Calculated properties

In the lab, BiY2O2 (I4/mmm) shows a band gap of 0 eV (a metal, no gap). We ran WC on BiY₂O₂ [I4/mmm] and found that its calculated bandgap energy is 0.00 eV.
We ran r²SCAN on GaInNa₂S₄ [I4̄] (constrained to the Na₂InGaSe₄ lattice) and found that its calculated bandgap energy is 2.42 eV.
When Mg2CdZnSe2S2 [C2] is calculated with HSE, the calculated bandgap energy is 2.99 eV.
We ran HSE on Al₄NbTa₃ [Pm] and found that its calculated bandgap energy is 0.00 eV.
We ran evGW0@PBEsol on Al3Sb2As [Cm] and found that its calculated bandgap energy is 1.38 eV.
In experiments on unstrained TaBa2ScO6 (Fm-3m), the band gap is 4.66 eV (powder, diffuse reflectance). When TaBa₂ScO₆ [Amm2] (constrained to the ScPb₂TaO₆ lattice) is calculated with HSE, the calculated bandgap energy is 2.96 eV.
We ran r²SCAN on SrBa₃Ge₂Se₈ [Pm] and found that its calculated bandgap energy is 1.94 eV.
We ran r²SCAN on W₂NbTa [P2/m] and found that its calculated bandgap energy is 0.00 eV.
When TiVCo2Sb2 [P-4m2] is calculated with TM, the calculated bandgap energy is 0.00 eV.
We ran DFT-LDA on RuLaC₂ [Amm2] (constrained to the LaCoC₂ lattice) and found that its calculated bandgap energy is 0.00 eV.
When Zn₂Be₂SeTe₃ [Cm] is calculated with r²SCAN, the calculated bandgap energy is 2.01 eV.
When KAgNaIrH6 [F-43m] is calculated with GW (G0W0 from HSE06), the calculated bandgap energy is 4.93 eV.
When CaPbO₂ [Pnma] (under an applied pressure of 8 GPa) is calculated with HSE, the calculated bandgap energy is 2.88 eV.
When ScAlN2 [R-3m] (+3% biaxial strain in the (0001) plane) is calculated with HSE, the calculated bandgap energy is 1.57 eV.
When HfZnCu₂S₄ [I4̄2m] is calculated with PBEsol+U, the calculated bandgap energy is 1.57 eV.
When TiSi₂C₃ [P3m1] (under an applied pressure of 20 GPa) is calculated with HSE, the calculated bandgap energy is 2.00 eV.
We ran B3PW91 on VZnAgO₄ [I4̄] and found that its calculated bandgap energy is 3.85 eV.
We ran DFT-LDA on Na2YBiTe4 [P2/m] (+2% biaxial strain in the (100) plane, other dimensions held) and found that its calculated bandgap energy is 1.16 eV.
We ran PBEsol+DMFT on InZnRh₂ [P4/mmm] (-2% biaxial strain parallel to (110)) and found that its calculated bandgap energy is 0.00 eV.
When ZrAl₂BaO₆ [P3̄m1] is calculated with B1WC, the calculated bandgap energy is 3.61 eV.
When Ti2Si [P4/nmm] is calculated with HSE, the calculated bandgap energy is 0.00 eV.
We ran HISS on MgHg2Te3 [I-4m2] (on the lattice of CdHg2Te3) and found that its calculated bandgap energy is 1.11 eV.
We ran HISS on TaTi₂S₅Se [P3m1] and found that its calculated bandgap energy is 0.00 eV.
We ran DD-RSH-CAM on YTeH [P6₃/mmc] and found that its calculated bandgap energy is 2.32 eV.